{"formula": "K₉MnGa₄O₁₀(OH)₄F₄", "sg": "#21", "xc": "r²SCAN", "volume [Å³ per atom]": 15.8}
{"formula": "Na₁₂Mg₂W₃O₁₇", "sg": "#2", "xc": "r2SCAN+rVV10", "volume [Å³ per atom]": 11.2}
{"formula": "V₃In", "sg": "#63", "xc": "r²SCAN", "volume [Å³ per atom]": 15.6}
{"formula": "LaAgMgSe₃", "sg": "#7", "xc": "r²SCAN", "volume [Å³ per atom]": 25.4}
{"formula": "LiMnPo₂", "sg": "#58", "xc": "r²SCAN", "volume [Å³ per atom]": 26.4}
{"formula": "NaAlH₄ (sodium aluminum hydride)", "sg": "#14", "xc": "r2SCANh", "volume [Å³ per atom]": 10.0, "measured": "NaAlH4 (I41/a): volume = 11.92 Å³/atom (diffraction)"}
{"formula": "ScTi₄P₅", "sg": "#164", "xc": "r2SCAN+rVV10", "volume [Å³ per atom]": 16.0}
{"formula": "LaAl", "sg": "#221", "xc": "r²SCAN", "volume [Å³ per atom]": 27.7}
{"formula": "Hf₂Sn₄Ta₂O₁₃", "sg": "#1", "xc": "r²SCAN", "volume [Å³ per atom]": 14.7}
{"formula": "ZrSe4", "sg": "P21", "xc": "r2SCAN+rVV10", "volume [Å³ per atom]": 26.1}
{"formula": "TaFe₂As₃", "sg": "#31", "xc": "r2SCAN+rVV10", "volume [Å³ per atom]": 15.1}
{"formula": "ScInO₃", "sg": "#161", "xc": "r²SCAN", "volume [Å³ per atom]": 12.2}
{"formula": "BaY₂SnSe₆", "sg": "#46", "xc": "r²SCAN", "volume [Å³ per atom]": 27.4}
{"formula": "Mg₂Mn₂SnSb", "sg": "#99", "xc": "r²SCAN", "volume [Å³ per atom]": 20.9}
{"formula": "CoO (cobalt(II) oxide)", "sg": "#131", "xc": "r2SCAN+U", "volume [Å³ per atom]": 11.8, "measured": "CoO (Fm-3m): volume = 9.65 Å³/atom (diffraction)"}
{"formula": "NdAlBi₂", "sg": "#20", "xc": "r2SCAN+rVV10", "volume [Å³ per atom]": 28.7}
{"formula": "Ni₂MoO₆", "sg": "#60", "xc": "r2SCAN+U", "volume [Å³ per atom]": 9.8}
{"formula": "AlSnTaO₆", "sg": "#102", "xc": "r2SCAN+rVV10", "volume [Å³ per atom]": 10.8}
{"formula": "MoSe3", "sg": "C2", "xc": "r2SCAN+rVV10", "volume [Å³ per atom]": 23.8}
{"formula": "WNi3P4", "sg": "P-6m2", "xc": "r2SCAN+rVV10", "volume [Å³ per atom]": 12.8}
{"formula": "NiTi₇N₈", "sg": "#225", "xc": "r²SCAN", "volume [Å³ per atom]": 9.4}
{"formula": "SrZrSi", "sg": "Pmmn", "xc": "r²SCAN", "volume [Å³ per atom]": 28.4}
{"formula": "La₂MoO₆", "sg": "#6", "case": "non-spin-polarized", "xc": "r²SCAN", "volume [Å³ per atom]": 13.5, "measured": "La2MoO6 (I-42m): volume = 14.85 Å³/atom (diffraction)"}
{"formula": "GdCu₃O₃", "sg": "#194", "xc": "r²SCAN", "volume [Å³ per atom]": 14.3}